Simulation summary

According to GFN1-xTB (tight binding), wurtzite CuCl has a calculated Eg (direct) of 1.786 eV. Experiment gives CuCl (F-43m) a band gap of 3.39 eV (2 K).
According to HSE06@PBE, InGaSe2 in P3m1 (+1.5% biaxial strain in the (0001) plane) has a calculated Eg (direct) of 0.859 eV.
According to HSE06@PBE, CsO in Immm (at 1 GPa) has a calculated Eg (direct) of 3.398 eV.
At the HSE06@PBE level, anatase-type ZrO2 in I41/amd (+1% uniaxial strain along [001], other dimensions held) shows a calculated Eg (direct) of 6.135 eV. Measurements on unstrained ZrO2 (monoclinic, P21/c) find a smallest direct gap of 5.3 eV (electron energy loss spectroscopy).
According to HSEsol, KLaBiTaO₆ in #99 has a calculated Eg (direct) of 2.805 eV.
At the HSE06@PBE level, GeSiO4 in Pc shows a calculated Eg (direct) of 6.219 eV.
According to HSE06, zinc-blende GaAs has a calculated Eg (direct) of 1.023 eV. Experiment gives GaAs (F-43m) a band gap of 1.42 eV (sphalerite, 298 K).
According to LDA, the lead tin oxide PbSnO₃ in #38 has a calculated Eg (direct) of 2.112 eV. When PbSnO3 (Fd-3m) is measured, the band gap is 2.8 eV (powder, UV-vis diffuse reflectance).
According to PW91, Rb2Ag2Ti2PN3 in Fmm2 has a calculated Eg (direct) of 0.468 eV.
At the PBE level, the barium lead titanium oxide BaPbTi₂O₆ in #25 (fixed BaPbZr₂O₆ cell) shows a calculated Eg (direct) of 1.855 eV.
According to PBE0@PBE, layered hexagonal AlN (P63/mmc before relaxation) has a calculated Eg (direct) of 5.337 eV. In the lab, AlN (F-43m) shows a smallest direct gap of 5.93 eV (film, spectroscopic ellipsometry).
At the B3LYP level, the barium calcium titanium oxide Ba₂CaTi₃O₉ in #123 (fixed Ba₂SrTi₃O₉ cell) shows a calculated Eg (direct) of 3.763 eV.
At the r2SCAN level, cubic TlBr in #221 shows a calculated Eg (direct) of 2.333 eV. Experimentally, it has a smallest direct gap of 3.02 eV (CsCl structure, 4.2 K, X6+ to X6-).
At the PBE0 level, ZB InP shows a calculated Eg (direct) of 1.905 eV. When it is measured, the band gap is 1.35 eV (300 K).
According to HSEsol, ε-FeSi in #198 (-3% strain applied along the [001] axis) (remark: doubtful: the step to a band edge, which was taken from another method's bands, may not hold here) has a calculated Eg (direct) of 1.266 eV. In the lab, unstrained FeSi (cubic FeSi (B20), P213) shows a smallest direct gap of 0.07 eV (single crystal, 7 K, spectroscopic ellipsometry).
At the HSE06@PBE level, 3C-SiC in F-43m (+2.4% uniaxial strain along [001], other dimensions held) shows a calculated Eg (direct) of 5.731 eV. As measured, unstrained SiC (cubic, F-43m) has a smallest direct gap of 6.0 eV (300 K).
According to PBE0, GeSi₂O₆ in #21 (-1% strain applied along the [001] axis) has a calculated Eg (direct) of 7.494 eV.
According to HSEsol, ordered Cs₀.₅Na₀.₅PbBr₃ in #123 (at p = 2 GPa) has a calculated Eg (direct) of 1.939 eV.
According to HSE06, the magnesium scandium carbide MgSc₂C₂ in #187 ((0001) in-plane biaxial strain of +1%, no out-of-plane cell relaxation) has a calculated Eg (direct) of 0.738 eV.
At the GW (G₀W₀@PBE) level, half-Heusler ScNiBi (ε_biax = -2.4% in the (001) plane) shows a calculated Eg (direct) of 0.972 eV.
At the HSE03 level, a nanosheet of copper aluminum iodide CuAlI₄ (both in-plane lattice constants changed by -0.5%) shows a calculated Eg (direct) of 1.731 eV.
At the PBE0@PBE level, the lithium niobium bismuth oxide Li₂NbBiO₆ in #148 (+0.75% strain applied along the [0001] axis) shows a calculated Eg (direct) of 3.960 eV.
At the HSEsol level, the titanium oxide TiO₂ in #136 (fixed SnO₂ cell) shows a calculated Eg (direct) of 2.874 eV. In experiments on unstrained TiO2 (anatase, I41/amd), the smallest direct gap is 3.5 eV.
According to HSEsol, chalcopyrite CuInSe₂ has a calculated Eg (direct) of 0.544 eV. As measured, it has a band gap of 1.02 eV (chalcopyrite).
According to HSE06, ordered Zr₀.₅Ti₀.₅O₂ in #65 has a calculated Eg (direct) of 3.785 eV. In experiments on Zr0.5Ti0.5O2 (alloy, Pbcn), the band gap is 3.65 eV (diffuse reflectance at room temperature).
At the HSE06 level, ordered Hf₀.₂₅Ti₀.₇₅O₂ in #65 shows a calculated Eg (direct) of 3.617 eV.
At the GFN1-xTB (tight binding) level, ordered MoS₁.₇₅Se₀.₂₅ in #156 (ε_biax = -1.5% in the (0001) plane) (remark: doubtful: it relaxed to a cell whose proportions differ from the given one's by over 8%) shows a calculated Eg (direct) of 0.907 eV.
At the r2SCAN level, Tl2CO3 in C2/m (+1.5% biaxial strain in the (010) plane) shows a calculated Eg (direct) of 2.924 eV.
At the GW (G₀W₀@PBE) level, the rubidium magnesium scandium nitride RbMgScN₂ in #115 shows a calculated Eg (direct) of 2.996 eV.
According to r2SCANh, ordered PbHf₀.₅Ti₀.₅O₃ in #99 (ε_biax = +0.75% in the (100) plane) has a calculated Eg (direct) of 4.020 eV.
According to PBE, the lutetium yttrium tantalum oxide LuYTa₂O₈ in #5 has a calculated Eg (direct) of 4.278 eV.
At the LDA level, a nanosheet of BiSbTe₃ (both in-plane lattice constants changed by +0.5%) shows a calculated Eg (direct) of 0.965 eV.